Calculations on LaPaO$_4$ in I4$_1$/amd with r2SCAN yield a volume of 14.0 Å3/atom.
In experiments on Ca2MgSi2O7 (P-421m), the volume is 12.93 Å³/atom (diffraction). Calculations on Ca$_2$MgSi$_2$O$_7$ in C2/c with r2SCAN yield a volume of 11.8 Å3/atom.
Experimentally, Te (P3121) has a volume of 34.00 Å³/atom (diffraction). Calculations on Te in Pm-3m with PBE yield a volume of 32.8 Å3/atom.
With r2SCAN, we obtain for Cs2MgSiO4 in I-4 a volume of 17.3 Å3/atom.
Experiment gives CeZn2 (Imma) a volume of 21.93 Å³/atom (diffraction). With PBE, we obtain for CeZn$_2$ in Imma a volume of 21.0 Å3/atom.
Calculations on Si$_2$O$_3$F$_2$ in Fdd2 with PBE yield a volume of 16.9 Å3/atom.
With r2SCAN, we obtain for Li3OsAl2 in P4/nmm a volume of 16.7 Å3/atom.
With r2SCAN+rVV10, we obtain for Cs4Nb2O7 in P-3m1 a volume of 23.5 Å3/atom.
With r2SCAN, we obtain for Na$_2$C$_3$O$_7$ in C2 a volume of 11.8 Å3/atom.
Calculations on HfGa$_4$ in P4/mmm with PBE yield a volume of 18.0 Å3/atom.
With r2SCAN, we obtain for Mg$_2$Ti$_2$C in P-3m1 a volume of 16.7 Å3/atom.
With r2SCAN, we obtain for Pb$_2$GeSiO$_6$ in P-1 a volume of 14.5 Å3/atom.
With PBE, we obtain for KMnS$_2$ in I-42d a volume of 24.3 Å3/atom.
With PBE, we obtain for D03 Fe$_3$Co a volume of 11.5 Å3/atom.
With PBE, we obtain for CuMgTe$_2$ in I-42d a volume of 30.0 Å3/atom.
With r2SCAN, we obtain for KAgZnF$_6$ in R-3m a volume of 15.0 Å3/atom.